Calculated properties

According to r2SCAN meta-GGA, TaAu (P4/mmm, #123) has a density ρ of 18.12 g/cm³, a decomposition energy ΔE_d (compound minus competing phases) of 103 meV per atom, an E_coh of 5.73 eV/atom and a density of states at the Fermi level of 0.59 per eV per atom. At the HSEsol level, Ca₃WO₆ (P2₁/c, #14) shows a calculated minimum direct band gap of 4.96 eV, a calculated band gap with SOC of 4.70 eV, a density ρ of 5.30 g/cm³ and a decomposition energy ΔE_d (compound minus competing phases) of 14 meV per atom. As measured, it has a band gap of 3.6 eV (powder, diffuse reflectance). According to r2SCAN+rVV10, BeSnSb₂ (I-42d, #122) has a ΔE for the lowest-energy site swap of two unlike atoms of 0.77 eV. At the r2SCAN meta-GGA level, the (11-20) surface of PrRhIn (P-62m) shows a surface energy of 1.16 J/m2. According to r2SCAN meta-GGA, Cu₃Sn (P6₃/mmc, #194) has a density ρ of 9.15 g/cm³, a decomposition energy ΔE_d (compound minus competing phases) of 26 meV per atom, an E_coh of 3.71 eV/atom and a density of states at the Fermi level of 0.24 per eV per atom. When Cu3Sn (orthorhombic Cu3Ti type, Pmmn) is measured, the density is 8.9 g/cm³. At the an optimally tuned hybrid (PBE-based) level, rhombohedral Al₄C₃ shows a min. direct gap minus E_g (optimally tuned hybrid DFT) of 0.73 eV, a tuned amount of Fock exchange in the short range of 23.8 % and a Wannier spread Ω of the orbital used for tuning of 2.04 Å². According to the study of doping limits (r2SCAN+rVV10, against HSE06's band edges), Ag₂HgSI₂ (Cmc2₁, #36) has a CBM energy minus n-type Fermi-level pinning energy of 0.95 eV, a p-type doping limit relative to the valence band maximum of 0.46 eV and a minimum of the electron and hole doping limits of 0.46 eV. At the r2SCAN meta-GGA level, M'-YTaO₄ shows a formation energy of -3.57 eV/atom. As measured, YTaO4 (P2/c) has a formation enthalpy of -2067 kJ/mol (M' monoclinic, powder, 298 K, oxide melt solution calorimetry with literature oxide enthalpies).